Computed values

HISS gives a film, in (100) orientation, of Sc₄Ga₂O (ca. 8 Å thick, in the ordered crystal's own setting, outermost Sc sites occupied by Y) a computed electronic band gap of 0.00 eV.

optB88-vdW gives the ordered PbS₀.₅Se₀.₅ (110) surface [I4₁/amd, No. 141] (slab thickness = 6.4 Å) a computed electronic band gap of 0.00 eV. Experiment gives bulk PbS0.5Se0.5 (alloy, Fm-3m) a band gap of 0.33 eV (300 K).

evGW0@r2SCAN gives a 2D sheet of C₂N₂H₅Cl [Cmc2₁, No. 36] (thickness 1 layer) (remark: doubtful) a computed electronic band gap of 10.12 eV.

PBEsol+DMFT gives the (110) surface of TiMnIrSn [F-43m] (6.5 Å film) a computed electronic band gap of 0.00 eV.